{"formula": "Y₅Pt₂Ag", "sg": "#69", "case": "aluminum dopant on a platinum site (AlPt), 1 of 8 replaced", "xc": "DFT-PBEsol", "D(E) averaged from about 0.4 eV below to about 0.4 eV above E_F [states/eV per atom]": 1.063}
{"formula": "Ta₅Nb₃O₁₂", "sg": "#1", "xc": "DFT-PBEsol", "E_f [eV atom⁻¹]": -2.50}
{"formula": "Fe₃Ge", "sg": "#221", "xc": "DFT-r2SCAN", "average volume per atom [Å³/atom]": 12.3, "measured": "Fe3Ge (P63/mmc): volume = 12.21 Å³/atom (diffraction)"}
{"formula": "CaPtGeSi₂", "sg": "#107", "case": "lead dopant on a germanium site (PbGe), 1 of 9 replaced", "xc": "HISS", "D(E) averaged from about 0.4 eV below to about 0.4 eV above E_F [states/eV per atom]": 0.227}
{"formula": "CdPo(110) surface", "sg": "#216", "case": "11.8 Å thick", "xc": "DFT-r2SCAN", "computed band gap E_g [eV]": 0.91}
{"formula": "MgY₃N", "sg": "#221", "case": "neutral nitrogen vacancy (VN), simulation box of 40 atoms", "xc": "DFT-r2SCAN", "average outward breathing displacement of the defect's nearest neighbours [Å]": 0.097, "largest atomic shift in the host crystal [Å]": 0.097}
{"formula": "LaPtAlSi₂(100) surface", "sg": "#107", "case": "6.5 Å thick", "xc": "DFT-HSE06", "D(E) averaged from about 0.2 eV below to about 0.2 eV above E_F [states/eV per atom]": 0.345}
{"formula": "W₂Mo₃S₉Se", "case": "neutral sulfur vacancy (VS) (site 6 of 9) in a sheet, simulation box of 30 atoms", "xc": "DFT-HSE06", "remark": "doubtful", "electron affinity (EA) [eV]": 4.45}